Computed values

At the r²SCAN level, the ordered PbSe0.5Te0.5 (001) surface (I41/amd, no. 141) (film thickness 9.4 Å) shows a calculated electronic band gap of 0.64 eV. When bulk PbSe0.5Te0.5 (alloy, Fm-3m) is measured, the band gap is 0.3 eV (300 K, optical gap).
According to r²SCAN+rVV10, barium manganese nitride (Ba3MnN3) (P63/m, no. 176) (remark: doubtful: the cells may be in different spin or electronic states, so their differences needn't come from the stated change) has a D(E) averaged from about 0.4 eV below to about 0.4 eV above EF of 0.394 states/eV per atom, a spin polarisation in the vicinity of the Fermi level of 53.60 % and a maximum local spin moment of 1.199 Bohr magnetons.
At the HSE06 level, W substituting for Hf in CrHfCN (P4/mmm) (1 in 8) shows a substitutional energy of 2.58 eV.
At the PBEsol level, Ta_Np in NpAl2 intermetallic (Fd-3m, no. 227) (on 1 of 8 sublattice sites) shows a D(E) averaged from about 0.4 eV below to about 0.4 eV above EF of 1.748 states/eV per atom, a spin polarisation in the vicinity of the Fermi level of 64.35 %, a net μ_spin per cell of 28.73 Bohr magnetons and a maximum local spin moment of 3.762 Bohr magnetons.
According to PBEsol, a neutral Sn vacancy (next to 3 Se and 3 Sn) in Sn5Se4 (P21/c) (36-atom cell) has an average outward movement of the atoms coordinating the defect site of -0.171 Å and a largest displacement of a host atom of 0.985 Å.
According to HISS, Ti_Hf in Hf2ZrNi intermetallic (P4/mmm, no. 123) (on 1 of 16 sublattice sites) has a D(E) averaged from about 0.4 eV below to about 0.4 eV above EF of 0.788 states/eV per atom.
At the vdW-DF2 level, V_Pd^0 (site 3 of 3) in Ba2SrPd4Sn3 intermetallic (P-4m2, no. 115) (calculated in a cell of 30 atoms) shows a D(E) averaged from about 0.4 eV below to about 0.4 eV above EF of 0.661 states/eV per atom.
At the PET-OMAD-S (machine-learned potential) level, neutral vanadium on the Mo site (next to 8 Mo) in VMo8 intermetallic (I4/mmm, no. 139) (Mo-rich limit, 27-atom supercell) shows a ΔEf of 0.03 eV.
According to TPSS, dichromium boride (I4/mcm, no. 140) has a calculated electronic band gap of 0.00 eV. In the lab, it shows a band gap of 0 eV (tetragonal, metallic, no gap).
According to MACE-MPA-0 (machine-learned potential), Ba2PtNi intermetallic (R3m, no. 160) has an enthalpy of formation of -0.42 eV/atom.
At the PBEsol level, RbICl6 (R-3m, no. 166) shows a strong-absorption onset (α = 10 μm⁻¹) of 2.125 eV, a spectral reflectance at 589 nm of 33.25 %, a refractive index at 589 nm of 3.682, an Im(ñ) at 589 nm of 0.380, a refractive index at 193 nm of 1.277 and an Im(ñ) at 193 nm of 0.003.
At the r²SCAN+rVV10 level, V_Ag^0 in silver chromium gallium fluoride (Ag2CrGaF8) (Cmmm, no. 65) (calculated in a cell of 24 atoms) shows a net μ_spin per cell of 5 Bohr magnetons and a maximum local spin moment of 2.418 Bohr magnetons.
At the PBEsol level, a (10-10) slab of Zr3Rh2PdAl3 intermetallic (P-62m, no. 189) (film thickness 12.3 Å) shows a work function φ of 3.97 eV.
At the r²SCAN level, Al_Si (site 5 of 7) in ordered Sn0.125Si0.875 (P2/m, no. 10) (on 1 of 28 sublattice sites) shows a cell parameter a of 6.892 Å, a unit-cell edge length b of 3.922 Å, a lattice parameter c of 13.15 Å, a ⟨dNN⟩ (dopant site, 4-fold coordination) of 2.466 Å and a volume change per atom of 0.665 %.
At the r²SCAN level, Ga_Al (12-fold site) in CoAg2Al2 intermetallic (I4mm, no. 107) (on 1 of 10 sublattice sites) shows a D(E) averaged from about 0.4 eV below to about 0.4 eV above EF of 0.376 states/eV per atom, a spin polarisation in the vicinity of the Fermi level of -20.49 %, a net μ_spin per cell of 5.613 Bohr magnetons and a maximum local spin moment of 1.252 Bohr magnetons.
According to PBEsol, Te_I (3-fold site) in rubidium beryllium iodide (RbBeI3) (C2/m, no. 12) (on 1 of 18 sublattice sites) has a net μ_spin per cell of 1 Bohr magnetons and a maximum local spin moment of 0.322 Bohr magnetons.
According to PBEsol, V_Mg^0 in MgSc2In intermetallic (Cmcm, no. 63) (calculated in a cell of 32 atoms) has a D(E) averaged from about 0.4 eV below to about 0.4 eV above EF of 0.869 states/eV per atom.
According to PBEsol, lithium silver iodide (LiAg5I6) (P31m, no. 157) has a mean atomic volume of 33.2 Å^3/atom.
According to r²SCAN+SOC, P_S (2-fold site) in PtGeS2Se (C2/m, no. 12) (12.5% P doping) has a net μ_spin per cell of 0.992 Bohr magnetons, a maximum local spin moment of 0.354 Bohr magnetons and a magnitude of the largest atomic orbital magnetic moment of 0.005 Bohr magnetons.
According to r²SCAN+D3(BJ), HfSeTe (P21/m) has an average layer-to-layer distance of 6.621 Å.
At the MS1 level, a (100) slab of HfNi8 intermetallic (I4/mmm, no. 139) (film thickness 7.6 Å) (remark: doubtful) shows a work function φ of 4.39 eV.
According to vdW-DF-cx, Ti3Au3Zn3AlGa2 (P-1, no. 2) has a D(E) averaged from about 0.4 eV below to about 0.4 eV above EF of 0.607 states/eV per atom.
According to HISS, a (100) slab of SrZn3 intermetallic (Pmmn, no. 59) (film thickness 6.4 Å) has a calculated electronic band gap of 0.00 eV.
At the HSE06 level, cadmium telluride (Pnma, no. 62) shows a cell parameter a of 7.523 Å, a unit-cell edge length b of 4.814 Å, a lattice parameter c of 8.044 Å, a density of 5.472 g cm⁻³, an average nearest-neighbor distance of 2.814 Å and a smallest interatomic separation of 2.814 Å. Experiment gives CdTe (F-43m) a density of 5.85 g/cm³ (polycrystal, hot-pressed).